* AgCuIn2Se2S2 [P-4]: GGA-PBE average volume per atom 25.2 Å³/atom
* NiAs-type nickel(II) telluride [P6_3/mmc]: LDA average volume per atom 17.6 Å³/atom; vs experiment: volume 18.15 Å³/atom (diffraction)
* Ni3Cu3Sn2 [Pmm2], at a pressure of 2 GPa: SCAN calculated electronic band gap 0.00 eV
* half-Heusler TaFeSb, +1% biaxial strain parallel to (001): GGA-PBEsol (remark: without LO-TO splitting) highest phonon wavenumber at q = 0 (without LO–TO splitting) 272 cm-1